First-principles data

According to r2SCAN+D3(BJ), ScBrI2 in Cm (remark: without LO-TO splitting) has a highest optical phonon frequency at Γ of 338 cm^-1.
At the SevenNet-l3i5+D3(BJ) (machine-learned potential) level, Ba2OsBiO6 in R-3 (at 3 GPa) (remark: not the ground state; without LO-TO splitting) shows a highest optical phonon frequency at Γ of 724 cm^-1.
At the PET-OMAD-S (machine-learned potential) level, AuAsS in Pnma (remark: without LO-TO splitting) shows a highest optical phonon frequency at Γ of 347 cm^-1.
According to PBEsol, Ca2CuO3 in Immm (-1% uniaxial strain along [100]) (remark: without LO-TO splitting) has a highest optical phonon frequency at Γ of 652 cm^-1. When unstrained Ca2CuO3 (Immm) is measured, the highest zone-centre phonon is 670 cm⁻¹ (powder, FTIR transmission).
According to HISS, SrZnWO5 in C2/c (remark: without LO-TO splitting) has a highest optical phonon frequency at Γ of 975 cm^-1.
At the HSE06 level, CaAg4P2 in Cmmm (-1.6% biaxial strain in the (001) plane) (remark: without LO-TO splitting) shows a highest optical phonon frequency at Γ of 435 cm^-1.
At the r2SCAN level, NaBiS2 in R-3m (remark: without LO-TO splitting) shows a highest optical phonon frequency at Γ of 258 cm^-1.
According to PBEsol, PbCO2Cl in C2/m (+1% biaxial strain in the (010) plane) (remark: without LO-TO splitting) has a highest optical phonon frequency at Γ of 1626 cm^-1.
At the PBEsol level, Rh2Ge in P-62m (remark: without LO-TO splitting) shows a highest optical phonon frequency at Γ of 295 cm^-1.
According to r2SCAN, η-Ti3N2 in R-3m (remark: without LO-TO splitting) has a highest optical phonon frequency at Γ of 556 cm^-1.
At the MACE-MPA-0 (machine-learned potential) level, Lu2In2GaN5 in R-3m (remark: without LO-TO splitting) shows a highest optical phonon frequency at Γ of 585 cm^-1.
At the PET-MAD-S 1.6 (machine-learned potential) level, SrCu2SiSe2Te2 in C2 (remark: without LO-TO splitting) shows a highest optical phonon frequency at Γ of 406 cm^-1.